ferrotapiolite (iron(II) tantalate) by r2SCAN meta-GGA -> mass density 8.21 g cm⁻³, energy relative to the most stable decomposition products -14 meV atom⁻¹, cohesive energy 6.92 eV per atom [experiment: density = 7.9 g/cm³ (tapiolite, 298 K)]
RuRh (space group Pmma) by r2SCAN meta-GGA -> total magnetic moment per atom 0.00 μB per atom
HfIn4S6Se2 (space group R3m) by r²SCAN+rVV10 -> mass density 5.24 g cm⁻³, energy relative to the most stable decomposition products 36 meV atom⁻¹, cohesive energy 4.11 eV per atom
O19Sr4Ta6 (space group I23) by r²SCAN+rVV10 -> V/N 14.3 Å3/atom
CoNi3O6 (space group Ia-3) by r2SCAN meta-GGA -> mass density 6.03 g cm⁻³, energy relative to the most stable decomposition products 36 meV atom⁻¹, cohesive energy 4.68 eV per atom, DOS at the Fermi level 0.12 per eV per atom
CCa2HfN2O2Y2 (space group P4/nmm) by r2SCAN meta-GGA -> rigidity modulus 116 GPa, Young's modulus E 278 GPa
(100) B4Ir4Y surface (space group P42/n) by r2SCAN meta-GGA -> molecular CH4 adsorption energy (DFT, r2SCAN) -0.36 eV
Sm3Sc2Pt3 (space group P63/mcm), (10-12) surface by r2SCAN meta-GGA -> work function 3.20 eV
C2Cr2Mn (space group Pnma) by r2SCAN meta-GGA -> formation energy per atom 0.01 eV per atom
SbTe2 (space group C2/m) by r²SCAN+D4 -> rigidity modulus 7 GPa, Young's modulus E 18 GPa
B4In3LaO12 (space group R-3), neutral O vacancy, O-rich by HSE06 hybrid DFT -> formation energy E_f 5.51 eV
Hg3N4Ta9 (space group P-31m) by r2SCAN meta-GGA -> formation energy per atom -0.68 eV per atom
high-pressure monoclinic niobium trisulfide by r²SCAN+rVV10 -> bulk modulus B0 47 GPa
BCuS2 (space group Pna21) by r2SCAN meta-GGA -> electronic contribution to the dielectric constant from r2SCAN 7.70
AuO2Sc (space group R-3m) by HSE06 hybrid DFT -> hole Fermi surface complexity factor (HSE06) 10.6, smallest eigenvalue of the HSE06 hole effective mass tensor 0.34 m_0, maximum effective mass of holes over all directions with the HSE06 hybrid functional 1.85 m_0, min[E_VB1(k) − E_VB2(k)] for the top two valence bands near the VBM (HSE06) 1.58 eV, assured p-type complexity factor at the HSE06 level 10.6, assured hole density-of-states effective mass (HSE06) 2.23 m_0
NbMoGe2Sb2 (space group Pmma) by r2SCAN meta-GGA -> bulk modulus B0 135 GPa
Hf5N8Th (space group P4332), neutral N vacancy by r2SCAN meta-GGA -> change in total cell magnetization due to one vacancy 0.00 μ_B
Mo2ReAl (space group Fm-3m) by r2SCAN meta-GGA -> mass density 11.19 g cm⁻³, energy relative to the most stable decomposition products 220 meV atom⁻¹, cohesive energy 5.59 eV per atom, DOS at the Fermi level 0.74 per eV per atom
NdS2Tl (space group R-3m), P-on-S substitution by the study of a defect (r²SCAN+rVV10, against HSE06's band edges) -> ΔEf of the defect at midgap under optimal growth conditions for its formation 0.74 eV
silica (SiO2) (space group C2/m) by HSE06 hybrid DFT -> computed smallest direct gap 7.28 eV [experiment: SiO2 (P42/mnm): optical gap = 8.75 eV (single crystal, 290 K, optical absorption threshold)]
(001) LiMoO2 surface (space group P-1) by r2SCAN meta-GGA (remark: may be polar) -> surface energy per unit area 2.04 J/m²
Nb2S6Ti (space group P63/mcm) by r²SCAN+rVV10 -> bulk modulus B0 47 GPa
Au2Ta21C7S28 (space group R3) by r2SCAN meta-GGA -> formation energy per atom -1.06 eV per atom
MgNiO3 (space group R3c) by r²SCAN+U -> bulk modulus B0 198 GPa